Computed values

Q: What does r2SCAN give for tetragonal Ho2FeGa8 in P4/mmm, No. 123?
A: The modulus of elasticity in shear is 52.9 GPa, the elastic modulus is 130 GPa, the Poisson's ratio is 0.23, the ρ is 8.04 g/cm³, the bulk modulus is 80.7 GPa and the elastic anisotropy (universal index) is 0.06.

Q: What does r2SCAN give for cubic ScZr3N in Pm-3m, No. 221?
A: The plasma frequency ωp is 3.37 eV, the Fermi velocity vF (rms) is 3.02 ×10⁵ m/s and the product of resistivity and mean free path is 13.8 ×10⁻¹⁶ Ω m².

Q: What does r2SCAN give for tetragonal Ca3LaCo8P8 in P4/mmm, No. 123?
A: The bulk resistivity times mean free path along the axis where the product is largest is 18.3 ×10⁻¹⁶ Ω m² and the spin polarization P of the electric current is 29 %.

Task: estimate the r2SCAN+rVV10 result for C9H12N2O4 in P21.
Answer: V/N 8.6 Å³/atom

Q: What does r2SCAN give for orthorhombic Ti3NbC4 in Cmmm, No. 65?
A: The average volume of titanium atoms by Bader partitioning is 7.9 Å³, the average volume of niobium atoms by Bader partitioning is 10.5 Å³ and the average volume of carbon atoms by Bader partitioning is 12.3 Å³.

Q: What does r2SCAN give for tetragonal Nb5Ir4Au in P4/mmm, No. 123?
A: The Nb-4d N(EF) per eV per Nb atom is 0.98, the Ir-5d N(EF) per eV per Ir atom is 0.40 and the Au-5d N(EF) per eV per Au atom is 0.14.

Task: estimate the r2SCAN result for hexagonal Hf6PtTe2 in P-62m, No. 189.
Answer: C11 217 GPa, C12 97.4 GPa, C13 100 GPa, C33 194 GPa and C44 67.4 GPa

Q: What does r2SCAN+U give for monoclinic MoP4O12 in C2/c, No. 15?
A: The Neel temperature is 1.2 K, the magnetic transition temperature from mean-field theory (MFT) is 2.1 K, the paramagnetic Curie temperature θp is -1.8 K, the total magnon bandwidth W_mag is 0.60 meV, the maximum magnon velocity v_max is 0.40 km s⁻¹ and the minimum spin-wave velocity is 0.06 km s⁻¹.

Q: What does r2SCAN give for orthorhombic YHf4N6 in Cmcm, No. 63?
A: The E_form is -1.97 eV per atom.

Task: estimate the r2SCAN result for monoclinic Ni8Ir2Zn in C2/m, No. 12.
Answer: magnetization 0.58 T and degree of spin polarisation at the Fermi energy -57 %

Task: estimate the r2SCAN result for NbCrPd6 in P4/mmm.
Answer: electric field gradient Vzz at Nb -1.02 ×10²¹ V/m², EFG asymmetry parameter η at the Nb site 0.00, Nb quadrupolar coupling magnitude 7.87 MHz, Nb NQR frequency ν_NQR (highest line) 1.31 MHz, electric field gradient Vzz at Cr -1.25 ×10²¹ V/m² and EFG asymmetry parameter η at the Cr site 0.00

Q: What does r2SCAN+U give for triclinic Ho2Cu(SO4)2(TeO3)2 in P-1, No. 2?
A: The V/N is 13.2 Å³/atom.
As measured, Ho2Cu(SO4)2(TeO3)2 (P-1) has a volume of 13.33 Å³/atom (298 K, diffraction).

Q: What does r2SCAN give for tetragonal MnRh2Ir in I4/mmm, No. 139?
A: The bulk resistivity times mean free path along the axis where the product is largest is 29.2 ×10⁻¹⁶ Ω m².

Task: estimate the HSE06 result for SrZrN2 in I-42d.
Answer: calculated Eg (direct) 3.39 eV and calculated Eg (with SOC) 3.17 eV

Task: estimate the r2SCAN result for orthorhombic Y2CuP in Amm2, No. 38.
Answer: real dielectric function ε1(633 nm) 2.4 and imaginary relative permittivity (2nk) at 633 nm 12

Q: What does r2SCAN give for YSc5N6 in C2/m?
A: The Pugh's ductility index (B/G) is 1.30, the longitudinal elastic wave velocity (vl) is 9.44 km s⁻¹, the shear wave velocity is 5.82 km s⁻¹, the mean sound speed is 6.42 km s⁻¹, the θ_Debye is 837 K and the amorphous limit of the lattice thermal conductivity is 2.2 W/m·K.

Task: estimate the r2SCAN shifted to the HSE06 gap result for tetragonal Na3CuO3 in P4_2/mnm, No. 136.
Answer: static refractive index n(0) 1.99, optical permittivity ε_opt 3.94, refractive index at a wavelength of 589 nm 2.19, long-wavelength birefringence 0.512, optical anisotropy Δn (589 nm) 0.733 and V-number 3.9

Task: estimate the r2SCAN result for tetragonal La4CuZn in P4/mmm, No. 123.
Answer: modulus of elasticity in shear 21.5 GPa, elastic modulus 53.9 GPa, Poisson's ratio 0.25, ρ 6.41 g/cm³, bulk modulus 36.0 GPa and elastic anisotropy (universal index) 0.27

Q: What does r2SCAN give for Li4Pa3S8 in C2?
A: The conduction-band effective mass along b is 26 m_e and the me* (26° from c*) is 40 m_e.

Q: What does r2SCAN give for tetragonal Y2Ir4Ga3Sn in P-4m2, No. 115?
A: The CIELAB lightness L* is 78, the colour parameter a* is 0.00, the b* is 2 and the metric chroma C*ab is 2.

Task: estimate the r2SCAN result for hexagonal BaInSn in P6_3/mmc, No. 194.
Answer: calculated Eg (with SOC) 0.00 eV

Q: What does r2SCAN+rVV10 give for triclinic C9H11BrN2O3 in P-1, No. 2?
A: The average volume of carbon atoms by Bader partitioning is 8.3 Å³, the average volume of hydrogen atoms by Bader partitioning is 5.5 Å³, the average volume of oxygen atoms by Bader partitioning is 17.4 Å³, the average volume of nitrogen atoms by Bader partitioning is 12.1 Å³ and the average volume of bromine atoms by Bader partitioning is 34.5 Å³.

Q: What does r2SCAN give for tetragonal Ti3Ir2Zn in P4/mmm, No. 123?
A: The titanium 3d occupation number per atom is 3.0, the Ti 3d-band center vs. EF (occupied states) is -2.65 eV, the iridium 5d occupation number per atom is 8.0, the Ir 5d-band center vs. EF (occupied states) is -3.88 eV, the zinc 3d occupation number per atom is 9.9 and the Zn 3d-band center vs. EF (occupied states) is -7.61 eV.

Q: What does r2SCAN give for orthorhombic CoGaGe2 in Cmcm, No. 63?
A: The absorption cross section per unit volume of a small sphere in water from 400 to 700 nm is 7.5 μm²/μm³ and the absorption cross section per unit volume of a small sphere in water from 700 to 1350 nm is 3.1 μm²/μm³.

Task: estimate the r2SCAN+rVV10 result for C12H22Cl2MgN10O6 in P-1.
Answer: density of states effective mass for electrons 7.8 m_e, effective conduction band density of states (300 K) 5.5e+20 per cm³, E_CB2 − E_CB1 0.04 eV, hole mass 4.2 m_e, mdh* 6.7 m_e and Nv at 300 K 4.4e+20 per cm³

Task: estimate the r2SCAN result for orthorhombic ordered Hf0.5Zr0.5Si in Pmn2_1, No. 31.
Answer: V/N 17.3 Å³/atom

Task: estimate the r2SCAN result for LaAuGa3 in I-4m2.
Answer: calculated band gap Eg 0.00 eV

Q: What does r2SCAN give for Nd2MoO4(SeO3)2 in P-1?
A: The modulus of elasticity in shear is 38.6 GPa, the elastic modulus is 98.2 GPa, the Poisson's ratio is 0.27, the ρ is 5.32 g/cm³, the bulk modulus is 70.4 GPa and the elastic anisotropy (universal index) is 0.50.

Task: estimate the r2SCAN result for Pd2AgBi in Fm-3m.
Answer: V/N 18.2 Å³/atom

Q: What does r2SCAN give for alpha-calcium tetrahydroborate in Fddd, No. 70?
A: The rate of change of the band gap with pressure is -136 meV/GPa, the calculated slope of Eg versus the natural logarithm of volume is 2.76 eV, the calculated hydrostatic deformation potential of the lowest direct gap (dE/d ln V) is 2.76 eV and the bulk modulus is 20.3 GPa.

Q: What does r2SCAN give for orthorhombic BaYSi2 in Cmcm, No. 63 (remark: metallic, and in good metals electrons carry most of the heat)?
A: The Pugh's ductility index (B/G) is 1.30, the longitudinal elastic wave velocity (vl) is 4.90 km s⁻¹, the shear wave velocity is 3.02 km s⁻¹, the mean sound speed is 3.33 km s⁻¹, the θ_Debye is 330 K and the amorphous limit of the lattice thermal conductivity is 0.67 W/m·K.

Q: What does r2SCAN+rVV10 shifted to the HSE06 gap give for CsTl2BS3 in P21/m?
A: The principal index of refraction at λ = 589 nm with vibration direction 33° from c is 2.40, the refractive index at 589 nm in a direction 38° from the a axis is 2.65 and the refractive index nb at 589 nm is 2.88.